Benchmark for Na2TiCl4 (Pbam)

Volume. In the lab it is 22.92 Å³/atom (diffraction). Calculations give 22.88 Å³/atom with r²SCAN+U, 22.58 Å³/atom with r²SCAN, 23.04 Å³/atom with GGA-PBE and 22.34 Å³/atom with r²SCAN+U+rVV10.